First-principles data

Q: What does MACE-MPA-0 (machine-learned potential) give for ordered NiGe0.5Si0.5 (P2_1/m) (remark: without LO-TO splitting)?
A: The ω_max(Γ) is 355 cm^-1.

Task: estimate the RPBE result for fluorite-type PtGa2 (remark: without LO-TO splitting).
Answer: ω_max(Γ) 155 cm^-1

Task: estimate the MACE-MPA-0 (machine-learned potential) result for zinc-blende aluminium arsenide (under uniaxial strain of +1.5% in the [111] direction) (remark: without LO-TO splitting).
Answer: ω_max(Γ) 328 cm^-1
When unstrained AlAs (zinc blende, F-43m) is measured, the highest zone-centre phonon is 363 cm⁻¹ (Raman).

Q: What does GFN1-xTB (tight binding) give for NiSi2 (Fm-3m) (-4.5% uniaxial strain along [001]) (remark: without LO-TO splitting)?
A: The ω_max(Γ) is 266 cm^-1.

Q: What does PET-OMat-S (machine-learned potential) give for Ga2NP (P3m1) (remark: without LO-TO splitting)?
A: The ω_max(Γ) is 532 cm^-1.

Q: What does PBE give for ordered Zr0.5Ti0.5O2 (I-4m2) (biaxially strained by -0.8% in the (001) plane) (remark: without LO-TO splitting)?
A: The ω_max(Γ) is 652 cm^-1.
As measured, unstrained Zr0.5Ti0.5O2 (alloy, Pbcn) has a highest zone-centre phonon of 799 cm⁻¹ (Raman spectroscopy).

Q: What does PBEsol give for a sheet of boron nitride (remark: without LO-TO splitting)?
A: The ω_max(Γ) is 1365 cm^-1.

Task: estimate the PET-OMat-S (machine-learned potential) result for ZrSbH3 (Cmcm) (remark: without LO-TO splitting).
Answer: ω_max(Γ) 1233 cm^-1

Q: What does PBE give for Y2RhZn (P4/mmm) (biaxially strained by -3% in the (001) plane) (remark: without LO-TO splitting)?
A: The ω_max(Γ) is 172 cm^-1.

Task: estimate the PET-OMat-S (machine-learned potential) result for Fe5Co2Pt2Pd (P4/mmm) (remark: without LO-TO splitting).
Answer: ω_max(Γ) 264 cm^-1

Task: estimate the SevenNet-0 (machine-learned potential) result for In2AlAs2Sb (P3m1) (remark: without LO-TO splitting).
Answer: ω_max(Γ) 306 cm^-1

Q: What does GFN1-xTB (tight binding) give for 4H-Ge (P63/mmc) (+5.4% shear strain between [1-100] and [11-20]) (remark: without LO-TO splitting)?
A: The ω_max(Γ) is 234 cm^-1.
As measured, unstrained Ge (Fd-3m) has a highest zone-centre phonon of 301 cm⁻¹ (Raman spectroscopy).

Q: What does LDA give for HgSb3 (Pm-3m) (remark: without LO-TO splitting)?
A: The ω_max(Γ) is 84 cm^-1.

Task: estimate the MACE-MPA-0 (machine-learned potential) result for VW4C5 (P-6m2) (remark: without LO-TO splitting).
Answer: ω_max(Γ) 659 cm^-1

Task: estimate the PET-MAD-S 1.6 (machine-learned potential) result for a sheet of SnZnTe2 (both in-plane lattice constants changed by -1.5%) (remark: without LO-TO splitting).
Answer: ω_max(Γ) 216 cm^-1

Task: estimate the PET-OMat-S+D3(BJ) (machine-learned potential) result for a sheet of HfNBr (+1% biaxial strain in its plane) (remark: without LO-TO splitting).
Answer: ω_max(Γ) 653 cm^-1

Q: What does LDA give for germanium disulphide-II (remark: without LO-TO splitting)?
A: The ω_max(Γ) is 401 cm^-1.

Q: What does PBE+D3(BJ) give for CdHgBr2I2 (P-4m2) (remark: without LO-TO splitting)?
A: The ω_max(Γ) is 169 cm^-1.

Task: estimate the CHGNet 0.3.0 (machine-learned potential) result for NaO4I (I4_1/a) (under uniaxial strain of +2.4% in the [110] direction) (remark: without LO-TO splitting).
Answer: ω_max(Γ) 754 cm^-1
Experimentally, unstrained NaO4I (I41/a) has a highest zone-centre phonon of 847.3 cm⁻¹ (powder, 293 K, Raman).

Task: estimate the PBEsol result for HfTiB4 (P6/mmm) (+3.6% uniaxial strain along [0001]) (remark: without LO-TO splitting).
Answer: ω_max(Γ) 886 cm^-1

Task: estimate the PBE result for LiMg6GaO8 (P4/mmm) (+1% uniaxial strain along [110]) (remark: without LO-TO splitting).
Answer: ω_max(Γ) 643 cm^-1

Task: estimate the MACE-MPA-0 (machine-learned potential) result for Mn2CoPdGe2 (P-6m2) (remark: without LO-TO splitting).
Answer: ω_max(Γ) 264 cm^-1

Q: What does PET-OMat-S (machine-learned potential) give for LaBiAl2O6 (P4/mmm) (remark: without LO-TO splitting)?
A: The ω_max(Γ) is 676 cm^-1.

Q: What does r2SCAN give for TiRuO4 (P-421m) (remark: without LO-TO splitting)?
A: The ω_max(Γ) is 747 cm^-1.